First-principles data

Within HSE06+D3, Br3F (space group Cmc21) (at 6 GPa) is found to have a lattice parameter along the a axis of 6.252 angstrom, a lattice constant b of 7.962 angstrom, a c-axis lattice parameter of 7.065 angstrom, a ρ_calc of 4.887 g/cm^3, an average nearest-neighbor distance ⟨dNN⟩ of 2.126 angstrom and a shortest F–neighbor distance in the first coordination shell of 1.898 angstrom.

Zn2CdS2Se (space group P3m1) was studied in r2SCAN, where its lattice parameter along the a axis equals 3.982 angstrom, its c-axis lattice parameter equals 9.836 angstrom, its ρ_calc equals 4.749 g/cm^3 and its average nearest-neighbor distance ⟨dNN⟩ equals 2.398 angstrom.

Within r2SCAN, Hf4RhIn (space group P4/mmm) (+1.2% biaxial strain in the (001) plane) is found to have a lattice parameter along the a axis of 3.291 angstrom, a c-axis lattice parameter of 11.35 angstrom, a ρ_calc of 12.59 g/cm^3, an average nearest-neighbor distance ⟨dNN⟩ of 2.959 angstrom, a shortest Hf–neighbor distance in the first coordination shell of 2.838 angstrom and a longest Hf–X distance (X = first-shell neighbor) of 3.291 angstrom.

orthorhombic CaGeO3 perovskite (-0.75% biaxial strain in the (100) plane) was studied in r2SCAN, where its lattice parameter along the a axis equals 5.314 angstrom, its lattice constant b equals 7.393 angstrom, its c-axis lattice parameter equals 5.222 angstrom, its ρ_calc equals 5.204 g/cm^3, its average nearest-neighbor distance ⟨dNN⟩ equals 1.975 angstrom and its shortest Ca–neighbor distance in the first coordination shell equals 2.312 angstrom. As measured, CaGeO3 (orthorhombic GdFeO3-type perovskite, Pnma) has a = 5.261, b = 5.27, c = 7.447 Å (single crystal, 300 K, Pbnm setting, single-crystal X-ray diffraction, on the paper's own axes). As measured, unstrained CaGeO3 (perovskite, Pnma) has a density of 5.17 g/cm³.

Within r2SCAN, 3R-AlAgO2 (at 3 GPa) is found to have a lattice parameter along the a axis of 2.861 angstrom, a c-axis lattice parameter of 18.31 angstrom, a ρ_calc of 6.404 g/cm^3, an average nearest-neighbor distance ⟨dNN⟩ of 1.955 angstrom, a shortest Ag–neighbor distance in the first coordination shell of 2.098 angstrom and a longest Ag–X distance (X = first-shell neighbor) of 2.098 angstrom. Experimentally, AlAgO2 (3-layer polytype, R-3m) at ambient pressure has a = 2.887, c = 18.316 Å (powder XRD).

Within r2SCAN, Al2InN3 (space group Imm2) (+0.5% biaxial strain in the (010) plane) is found to have a lattice parameter along the a axis of 3.227 angstrom, a lattice constant b of 9.690 angstrom, a c-axis lattice parameter of 4.601 angstrom, a ρ_calc of 4.865 g/cm^3, an average nearest-neighbor distance ⟨dNN⟩ of 1.929 angstrom and a shortest In–neighbor distance in the first coordination shell of 2.141 angstrom.

InP was studied in HSE06, where its lattice parameter along the a axis equals 5.902 angstrom, its ρ_calc equals 4.711 g/cm^3, its average nearest-neighbor distance ⟨dNN⟩ equals 2.555 angstrom, its shortest P–neighbor distance in the first coordination shell equals 2.555 angstrom and its longest P–X distance (X = first-shell neighbor) equals 2.555 angstrom. Experiment gives it a = 5.87 Å (cubic, single crystal) and a density of 4.79 g/cm³ (cubic).

zinc-blende CdSe (+1.5% uniaxial strain along [111]) was studied in r2SCAN, where its lattice parameter along the a axis equals 6.150 angstrom, its ρ_calc equals 5.466 g/cm^3, its average nearest-neighbor distance ⟨dNN⟩ equals 2.661 angstrom, its shortest Cd–neighbor distance in the first coordination shell equals 2.661 angstrom, its longest Cd–X distance (X = first-shell neighbor) equals 2.669 angstrom and its average transverse strain equals -0.463 %. In the lab, unstrained CdSe (sphalerite, F-43m) shows a = 6.05 Å (298 K). In the lab, unstrained CdSe (zinc blende, F-43m) shows a density of 5.66 g/cm³.

Within r2SCAN, Ti2PdSi2 (space group Immm) is found to have a lattice parameter along the a axis of 3.760 angstrom, a lattice constant b of 5.235 angstrom, a c-axis lattice parameter of 7.579 angstrom, a ρ_calc of 5.750 g/cm^3 and an average nearest-neighbor distance ⟨dNN⟩ of 2.466 angstrom.

Within r2SCAN, ZnPdZrMg (space group F-43m) is found to have a lattice parameter along the a axis of 6.517 angstrom, a ρ_calc of 6.896 g/cm^3 and an average nearest-neighbor distance ⟨dNN⟩ of 2.822 angstrom.

Within HSE06, TaZrScO6 (space group P4_2nm) (-1.2% biaxial strain in the (001) plane) is found to have a lattice parameter along the a axis of 4.734 angstrom, a c-axis lattice parameter of 9.575 angstrom, a ρ_calc of 6.394 g/cm^3, an average nearest-neighbor distance ⟨dNN⟩ of 2.002 angstrom, a shortest Zr–neighbor distance in the first coordination shell of 2.067 angstrom and a longest Zr–X distance (X = first-shell neighbor) of 2.106 angstrom.

TiPbO3 (space group P2_1/m) was studied in r2SCAN, where its lattice parameter along the a axis equals 6.208 angstrom, its lattice constant b equals 3.847 angstrom, its c-axis lattice parameter equals 6.686 angstrom, its ρ_calc equals 6.569 g/cm^3, its average nearest-neighbor distance ⟨dNN⟩ equals 1.920 angstrom and its β (conventional cell) equals 106.3 deg. Experiment gives TiPbO3 (macedonite, tetragonal, P4mm) a density of 7.82 g/cm³ (natural mineral).

Within r2SCAN, CuLi4NBrCl (space group Imm2) (-1% biaxial strain in the (010) plane) is found to have a lattice parameter along the a axis of 3.612 angstrom, a lattice constant b of 6.159 angstrom, a c-axis lattice parameter of 11.63 angstrom, a ρ_calc of 2.833 g/cm^3, an average nearest-neighbor distance ⟨dNN⟩ of 2.088 angstrom and a shortest Li–neighbor distance in the first coordination shell of 1.972 angstrom.

GaInZn4O7 (space group P6_3/mmc) (-1.2% biaxial strain in the (0001) plane) was studied in r2SCAN, where its lattice parameter along the a axis equals 3.240 angstrom, its c-axis lattice parameter equals 33.18 angstrom, its ρ_calc equals 6.146 g/cm^3, its average nearest-neighbor distance ⟨dNN⟩ equals 1.967 angstrom, its shortest Zn–neighbor distance in the first coordination shell equals 1.958 angstrom and its longest Zn–X distance (X = first-shell neighbor) equals 1.977 angstrom. As measured, unstrained GaInZn4O7 (P63/mmc) has a = 3.285, c = 32.906 Å (single crystal, single-crystal XRD).

Within r2SCAN, SrO (space group P6_3/mmc) is found to have a lattice parameter along the a axis of 3.547 angstrom, a c-axis lattice parameter of 6.209 angstrom, a ρ_calc of 5.086 g/cm^3, an average nearest-neighbor distance ⟨dNN⟩ of 2.570 angstrom and a mean bond length at the Sr site for 6-fold coordination of 2.570 angstrom. In the lab, SrO (cubic, Fm-3m) shows a density of 5.1 g/cm³ (298 K).

SnSi5C6 (space group P3m1) was studied in r2SCAN, where its lattice parameter along the a axis equals 3.159 angstrom, its c-axis lattice parameter equals 15.59 angstrom, its ρ_calc equals 4.082 g/cm^3 and its average nearest-neighbor distance ⟨dNN⟩ equals 1.896 angstrom.